First-principles data

Task: estimate the MACE-MPA-0 (machine-learned potential) result for rhombohedral KSbO₂ [R3̄m].
Answer: shear modulus (Hill average) 32.34 GPa, Young's modulus (Hill average) 84.31 GPa, elastic constant C11 138.4 GPa, elastic constant C12 67.80 GPa, elastic constant C13 38.61 GPa and elastic constant C33 96.95 GPa

Q: What does PET-OMAD-S (machine-learned potential) give for orthorhombic TaSbO₅ [Cmmm]?
A: The shear modulus (Hill average) is 55.49 GPa, the Young's modulus (Hill average) is 145.9 GPa, the Poisson's ratio (Hill average) is 0.315, the longitudinal speed of sound in a polycrystal is 6.481 km/s, the transverse speed of sound in a polycrystal is 3.369 km/s and the elastic Debye temperature is 423.9 K.

Task: estimate the GGA-PBE result for trigonal ordered Ga₀.₅Al₀.₅As [P3m1].
Answer: shear modulus (Hill average) 39.26 GPa, Young's modulus (Hill average) 97.84 GPa, elastic constant C11 122.2 GPa, elastic constant C12 41.46 GPa and elastic constant C13 27.59 GPa

Q: What does MACE-MPA-0 (machine-learned potential) give for monoclinic RbLaMn₄As₄ [C2/m]?
A: The shear modulus (Hill average) is 34.73 GPa and the Young's modulus (Hill average) is 88.11 GPa.

Q: What does modified Tersoff (force field) give for Si [Ia-3]?
A: The shear modulus (Hill average) is 19.26 GPa, the Young's modulus (Hill average) is 54.19 GPa, the energy relative to the diamond structure is 212.5 meV/atom, the Poisson's ratio (Hill average) is 0.406, the Vickers hardness (empirical estimate) is 2.909 GPa and the longitudinal speed of sound in a polycrystal is 6.891 km/s.
Measurements on Si (Fd-3m) find a Young's modulus of 165 GPa (single crystal, whisker), a Poisson's ratio of 0.223 (isotropic aggregate from single-crystal data) and a longitudinal speed of sound of 8.99 km/s (single crystal). Measurements on Si (diamond, Fd-3m) find a shear modulus of 67 GPa (298 K, in the (111) plane) and a Knoop hardness of 1150 kgf/mm², or 11.28 GPa (300 K).

Q: What does RPBE give for CdHg2Te3 [Imm2] (remark: doubtful)?
A: The shear modulus (Hill average) is 13.96 GPa, the Young's modulus (Hill average) is 37.31 GPa, the Poisson's ratio (Hill average) is 0.337, the longitudinal speed of sound in a polycrystal is 2.911 km/s, the transverse speed of sound in a polycrystal is 1.445 km/s and the elastic Debye temperature is 144.8 K.

Q: What does PET-MAD-S 1.6 (machine-learned potential) give for rhombohedral ordered Cd₀.₈Zn₀.₂Te [R3m]?
A: The shear modulus (Hill average) is 13.45 GPa, the Young's modulus (Hill average) is 36.21 GPa, the elastic constant C11 is 60.35 GPa, the elastic constant C12 is 29.15 GPa, the elastic constant C13 is 26.21 GPa and the elastic constant C33 is 69.89 GPa.

Q: What does r²SCAN+rVV10 give for SC16 GaAs [Pa3̄]?
A: The shear modulus (Hill average) is 52.54 GPa, the Young's modulus (Hill average) is 127.6 GPa, the elastic constant C11 is 142.4 GPa, the elastic constant C12 is 40.56 GPa, the elastic constant C44 is 53.64 GPa and the Poisson's ratio (Hill average) is 0.215.
In the lab, GaAs (F-43m) shows a shear modulus of 48.7 GPa, a Young's modulus of 116 GPa and a Poisson's ratio of 0.25.

Task: estimate the MACE-MPA-0 (machine-learned potential) result for trigonal TiMo₄Cr₃N₈ [P3m1].
Answer: shear modulus (Hill average) 167.2 GPa, Young's modulus (Hill average) 433.9 GPa, elastic constant C11 568.8 GPa, elastic constant C12 232.4 GPa, elastic constant C13 235.6 GPa and elastic constant C33 684.8 GPa

Task: estimate the GGA-PBE result for orthorhombic LaSc₃N₄ [Cmmm] (remark: doubtful).
Answer: shear modulus (Hill average) 107.7 GPa, Young's modulus (Hill average) 265.9 GPa, Poisson's ratio (Hill average) 0.234, longitudinal speed of sound in a polycrystal 7.772 km/s, transverse speed of sound in a polycrystal 4.577 km/s and elastic Debye temperature 637.1 K

Task: estimate the MACE-MPA-0 (machine-learned potential) result for orthorhombic Tl₂Ag₂SnS₄ [Ibam].
Answer: shear modulus (Hill average) 8.32 GPa, Young's modulus (Hill average) 22.60 GPa, Poisson's ratio (Hill average) 0.359, longitudinal speed of sound in a polycrystal 2.482 km/s, transverse speed of sound in a polycrystal 1.165 km/s and elastic Debye temperature 131.4 K

Q: What does MACE-MPA-0 (machine-learned potential) give for trigonal Ta₅SiC₆ [P31m]?
A: The shear modulus (Hill average) is 63.10 GPa, the Young's modulus (Hill average) is 172.3 GPa, the elastic constant C11 is 272.6 GPa, the elastic constant C12 is 213.6 GPa, the elastic constant C13 is 132.7 GPa and the elastic constant C33 is 419.3 GPa.

Q: What does SevenNet-l3i5+D3(BJ) (machine-learned potential) give for orthorhombic ordered Sn₀.₅Si₀.₅O₂ [C222₁]?
A: The shear modulus (Hill average) is 15.12 GPa, the Young's modulus (Hill average) is 33.82 GPa, the highest zone-centre vibration of the computed cell is 982.0 cm⁻¹, the Poisson's ratio (Hill average) is 0.118, the longitudinal speed of sound in a polycrystal is 3.026 km/s and the transverse speed of sound in a polycrystal is 1.991 km/s.

Task: estimate the GFN1-xTB (tight binding) result for Al3P2As [Pmm2].
Answer: shear modulus (Hill average) 35.10 GPa, Young's modulus (Hill average) 90.15 GPa, highest zone-centre vibration of the computed cell 416.5 cm⁻¹ and energy relative to the Pmn21 order -5.316 meV/atom

Q: What does SevenNet-l3i5 (machine-learned potential) give for orthorhombic HfSiO₄ [Cmmm]?
A: The shear modulus (Hill average) is 127.9 GPa and the Young's modulus (Hill average) is 326.3 GPa.
Measurements on HfSiO4 (I41/amd) find a Young's modulus of 297 GPa (powder, nanoindentation).

Task: estimate the PET-OMat-S (machine-learned potential) result for CoPd3Ge2Si2 [P4mm].
Answer: shear modulus (Hill average) 52.31 GPa, Young's modulus (Hill average) 140.2 GPa, elastic constant C11 256.4 GPa, elastic constant C12 57.75 GPa, elastic constant C13 110.2 GPa and elastic constant C33 251.3 GPa

Q: What does PET-OMat-S (machine-learned potential) give for cubic LiLu₄ScS₈ [F4̄3m]?
A: The shear modulus (Hill average) is 19.14 GPa, the Young's modulus (Hill average) is 51.71 GPa, the elastic constant C11 is 76.45 GPa, the elastic constant C12 is 48.54 GPa and the elastic constant C44 is 23.65 GPa.

Q: What does PET-MAD-S 1.6 (machine-learned potential) give for AuInSn3 [Cc]?
A: The shear modulus (Hill average) is 16.44 GPa and the Young's modulus (Hill average) is 44.81 GPa.

Q: What does SevenNet-l3i5 (machine-learned potential) give for monoclinic Ge₃Sc₂Se₃Te₃ [C2/m]?
A: The shear modulus (Hill average) is 25.21 GPa, the Young's modulus (Hill average) is 63.48 GPa, the Poisson's ratio (Hill average) is 0.259, the longitudinal speed of sound in a polycrystal is 3.764 km/s, the transverse speed of sound in a polycrystal is 2.148 km/s and the elastic Debye temperature is 241.1 K.

Task: estimate the PET-OMat-S (machine-learned potential) result for CoAg [P-6m2].
Answer: shear modulus (Hill average) 43.22 GPa, Young's modulus (Hill average) 116.2 GPa, elastic constant C11 205.9 GPa, elastic constant C12 119.3 GPa, elastic constant C13 69.22 GPa and elastic constant C33 203.1 GPa

Task: estimate the GGA-PBEsol result for wurtzite InAs [P63mc] (remark: doubtful).
Answer: shear modulus (Hill average) 24.47 GPa, Young's modulus (Hill average) 64.00 GPa, elastic constant C11 90.08 GPa, elastic constant C12 44.14 GPa, elastic constant C13 30.54 GPa and elastic constant C33 108.7 GPa
Experiment gives InAs (F-43m) a Young's modulus of 74 GPa. Experiment gives InAs (zincblende, F-43m) a shear modulus of 31.4 GPa (isotropic polycrystal average).

Q: What does GGA-PBE give for cubic CsKNiF₆ [F4̄3m]?
A: The shear modulus (Hill average) is 4.76 GPa, the Young's modulus (Hill average) is 12.99 GPa, the elastic constant C11 is 26.28 GPa, the elastic constant C12 is 11.15 GPa and the elastic constant C44 is 3.45 GPa.

Task: estimate the GFN1-xTB (tight binding) result for InP.
Answer: shear modulus (Hill average) 25.97 GPa, Young's modulus (Hill average) 69.11 GPa, elastic constant C11 91.40 GPa, elastic constant C12 56.35 GPa, elastic constant C44 33.80 GPa and Poisson's ratio (Hill average) 0.331
When InP (F-43m) is measured, the shear modulus is 33 GPa, the Young's modulus is 86 GPa, the C11 is 101.1 GPa, the C12 is 57.6 GPa (cubic ZnS structure), the C44 is 45.6 GPa and the Poisson's ratio is 0.37 (zincblende, single crystal, 300 K, stress and strain within (111) plane, derived from measured elastic constants, ultrasound velocity).

Q: What does GFN1-xTB (tight binding) give for Ge3Si [P-4m2]?
A: The shear modulus (Hill average) is 36.51 GPa, the Young's modulus (Hill average) is 93.81 GPa, the elastic constant C11 is 126.2 GPa, the elastic constant C12 is 38.10 GPa, the elastic constant C13 is 54.22 GPa and the elastic constant C33 is 108.5 GPa.

Q: What does MACE-MPA-0 (machine-learned potential) give for rhombohedral ordered In₀.₅Al₁.₅O₃ [R3̄]?
A: The shear modulus (Hill average) is 101.8 GPa, the Young's modulus (Hill average) is 262.2 GPa, the elastic constant C11 is 376.8 GPa, the elastic constant C12 is 154.3 GPa, the elastic constant C13 is 110.7 GPa and the elastic constant C33 is 356.1 GPa.

Q: What does PET-MAD-S 1.6 (machine-learned potential) give for monoclinic ordered Hf₀.₅Zr₀.₂₅Ti₀.₂₅Si [Pm]?
A: The shear modulus (Hill average) is 91.17 GPa and the Young's modulus (Hill average) is 223.7 GPa.

Task: estimate the PET-OMat-S (machine-learned potential) result for orthorhombic CoCuAl₂ [Pmc2₁].
Answer: shear modulus (Hill average) 49.36 GPa, Young's modulus (Hill average) 131.6 GPa, Poisson's ratio (Hill average) 0.333, longitudinal speed of sound in a polycrystal 5.853 km/s, transverse speed of sound in a polycrystal 2.927 km/s and elastic Debye temperature 418.9 K

Task: estimate the GGA-PBE result for tetragonal AlBAs₂ [P4̄m2].
Answer: shear modulus (Hill average) 61.26 GPa, Young's modulus (Hill average) 149.4 GPa, elastic constant C11 175.7 GPa, elastic constant C12 24.13 GPa and elastic constant C13 56.29 GPa

Q: What does PET-MAD-S 1.6 (machine-learned potential) give for Sn7Ge2Si7 [P3m1]?
A: The shear modulus (Hill average) is 28.44 GPa, the Young's modulus (Hill average) is 73.31 GPa, the elastic constant C11 is 96.06 GPa, the elastic constant C12 is 36.24 GPa, the elastic constant C13 is 34.71 GPa and the elastic constant C33 is 118.9 GPa.

Q: What does r²SCAN give for hexagonal ordered Si₀.₅Ge₀.₅ [P6̄m2]?
A: The shear modulus (Hill average) is 63.04 GPa, the Young's modulus (Hill average) is 151.3 GPa, the elastic constant C11 is 179.2 GPa, the elastic constant C12 is 43.53 GPa and the elastic constant C13 is 26.77 GPa.

Task: estimate the PET-OMat-S (machine-learned potential) result for Mn2Mo [P63/mmc].
Answer: shear modulus (Hill average) 93.84 GPa, Young's modulus (Hill average) 251.1 GPa, elastic constant C11 388.4 GPa, elastic constant C12 194.1 GPa, elastic constant C13 185.7 GPa and elastic constant C33 418.3 GPa

Task: estimate the PET-MAD-S 1.6 (machine-learned potential) result for tetragonal ordered LiIn₀.₅Al₀.₅S₂ [I4̄].
Answer: shear modulus (Hill average) 21.14 GPa, Young's modulus (Hill average) 54.61 GPa, elastic constant C11 60.04 GPa, elastic constant C12 29.86 GPa, elastic constant C13 37.95 GPa and elastic constant C33 63.95 GPa